When rhombohedral Ni₃O₄Zn (space group R3̄m) ((0001) biaxial strain, ε = +2%) is calculated with PBE0, the largest on-site spin moment is 1.659 μ_B.
When monoclinic CoLi₁₀O₁₂Sn₃ (space group C2) is calculated with PBE+U, the largest on-site spin moment is 2.710 μ_B.
When orthorhombic GdIO (space group Fddd) is calculated with PBE+U, the largest on-site spin moment is 6.850 μ_B.
We ran LDA on tetragonal As₂BaMn₂ (space group I4/mmm) (+1% biaxial strain parallel to (001), zero out-of-plane strain) and found that its largest on-site spin moment is 2.949 μ_B. Experiment gives unstrained As2BaMn2 (tetragonal ThCr2Si2-type, I4/mmm) an ordered moment of 3.88 μB (for Mn, 10 K, neutron powder diffraction).
When rhombohedral BiFe₂O₆Ti (space group R3) ((0001) biaxial strain, ε = +3%) is calculated with PBEsol, the largest on-site spin moment is 3.562 μ_B and the average in-plane stress (tensile positive) is 7.303 GPa.
We ran PBE on tetragonal FeGa₂Ru (space group P4/mmm) (at 6 gigapascals) (remark: doubtful) and found that its largest on-site spin moment is 1.004 μ_B.
When tetragonal C₂SiV (space group P4̄m2) is calculated with HSE06, the largest on-site spin moment is 0.810 μ_B.
When tetragonal As₂CdFeNa₂ (space group P4̄m2) (alternating spin-up and spin-down (110) planes) is calculated with PBEsol, the largest on-site spin moment is 2.818 μ_B and the relative energy vs. the run started from ferromagnetic order is -78.97 meV per Fe atom.